First-principles data

Compound; Symmetry; System; Theory; Remark; Result; observed
CsHgCl3; Pm-3m; on the lattice of CsPbCl3; PBEsol; -; bulk modulus 11 GPa; -
AlBN2; P3m1; +0.75% isotropic strain within the (0001) plane; PBEsol; -; "lowest optical phonon at the zone centre (negative if imaginary) 301.9 cm⁻¹; mean electronic relative permittivity 4.939; long-wavelength refractive index (mean over directions) 2.222; birefringence (extraordinary less ordinary index) -0.013"; -
RuFe2AlC; P4/mmm; -; RPA@PBEsol; doubtful: it includes the strain energy of another functional's geometry; formation energy -0.1 eV/atom; -
TiCu7; Fm-3m; -; r2SCAN-L; -; "density of states within about 0.2 eV of the Fermi level 0.696 states/eV per atom; spin polarisation near the Fermi level 57.82 %; largest spin moment on one atom 0.570 μB"; -
Pb4CaSe5; I4/m; in the CaPb4S5 lattice; PBEsol; -; median energy of the optical transitions 2.696 eV; -
Co6Ta7 μ phase; -; -; PET-OMat-S (machine-learned potential); -; volume 14 Å³/atom; -
α-Li3N; -; -; r²SCAN; -; volume 11 Å³/atom; volume 11.36 Å³/atom (diffraction)
LuAgMo2O8; P-3m1; at 5 GPa; r2SCAN+SOC; -; mean electron effective mass 1.97 m_e; -
Cd3Zn4SSe6; Cm; +0.75% uniaxial strain along [010]; r²SCAN; -; volume 25 Å³/atom; -
C4H12CuN2O4; P21/c; at 0.5 GPa; r2SCAN+D3(BJ); -; net magnetic moment 0.0 μB/atom; -
Ti2PSn; P63/mmc; -; PBEsol; -; volume 18 Å³/atom; -
Zn2HfPbO6; R3; -; PBEsol; -; volume 12 Å³/atom; -
antifluorite Mg2Ge; Fm-3m; +2% biaxial strain in the (111) plane, other dimensions held; MN12-SX; -; calculated band gap 0.7 eV; unstrained Mg2Ge (Fm-3m): band gap 0.54 eV (polycrystal)
Ag7Pt3; C2/m; +0.75% isotropic strain within the (001) plane; PBEsol; -; volume 16 Å³/atom; -
alpha-Bi2O3; -; +4.5% isotropic strain within the (001) plane; SevenNet-l3i5 (machine-learned potential); -; "energy relative to the unstrained cell 15.09 meV/atom; mean in-plane stress, positive in tension 2.672 GPa"; -
ZnPt2Cr; P4/mmm; -; r²SCAN; -; net magnetic moment 0.0 μB/atom; -
ordered Cd0.5Zn0.5Se; P3m1; -; PBEsol; -; volume 25 Å³/atom; -
Y3NbO7; Cmcm; -; MACE-MPA-0 (machine-learned potential); -; formation energy -3.4 eV/atom; -
PbAs; C2/m; -; r2SCAN+rVV10; -; mean distance from the Pb site to its 4 nearest neighbours 2.960 Å; -
GaNiRuLi; F-43m; -; LDA; -; formation energy -0.2 eV/atom; -
MgPd5Cd2; I4/mmm; -; r²SCAN; -; volume 16 Å³/atom; -
Ga2NiMg6; P-62m; -; r²SCAN; -; bulk modulus 55 GPa; -
Al2Cu3Rh2Nb; P3m1; -; rSCAN; doubtful: it includes the strain energy of another functional's geometry; formation energy -0.3 eV/atom; -
SnAlLiSc; Pmmm; -; r²SCAN; -; volume 19 Å³/atom; -